Calculated properties

formula & symmetry & case & observed & method & remark & result \\
\hline
anti-ReO3 copper nitride & - & ε_[111] = +3%, uniaxial & unstrained Cu3N (Pm-3m): volume 13.87 Å³/atom (diffraction) & DFT-HSE06 & - & volume per atom 14.0 A^3/atom \\
AuAlS2 & P4_2/m, no. 84 & - & - & DFT-r2SCAN & - & a 5.961 Å; unit-cell edge length c 6.024 Å; crystal density 4.468 g/cm^3; average nearest-neighbor distance 2.294 Å \\
RbMgCsF4 & I4mm, no. 107 & lattice fixed to that of RbMgTlF4 & - & DFT-r2SCAN & - & wavenumber of the lowest-lying optical phonon at the Brillouin zone centre (negative if imaginary) 77.59 cm⁻¹; mean clamped-ion dielectric constant 2.262; mean long-wavelength refractive index 1.504; optical anisotropy Δn (n_e − n_o) -0.008 \\
CsRbNa2Ti2O6 & Amm2, no. 38 & - & - & DFT-PBEsol & - & Debye temperature derived from elastic moduli 314.1 K \\
Cu2InGaSe4 & I-42m, no. 121 & - & - & PBEsol+D3(BJ) & - & ΔE_f -0.37 eV/atom \\
Sr6As3P & Cm & - & - & PBEsol+D3 & doubtful: it includes the strain energy of another functional's geometry & ΔE_f -1.13 eV/atom \\
LuAgF4 & P4/mmm & - & - & DFT-PBEsol & doubtful: two programs disagree under PBEsol & m_h* (harmonic average over directions) 6.748 m_e \\
CaIn2O4 & Fd-3m & - & - & DFT-PBEsol & - & wavenumber of the lowest-lying optical phonon at the Brillouin zone centre (negative if imaginary) 90.26 cm⁻¹; mean clamped-ion dielectric constant 4.074; directionally averaged lattice thermal conductivity κ_L at 300 K 13.85 W m⁻¹ K⁻¹; average lattice thermal conductivity of the isotopically pure crystal at 300 K 13.88 W m⁻¹ K⁻¹; mean long-wavelength refractive index 2.018; optical anisotropy Δn (n_e − n_o) 0.000 \\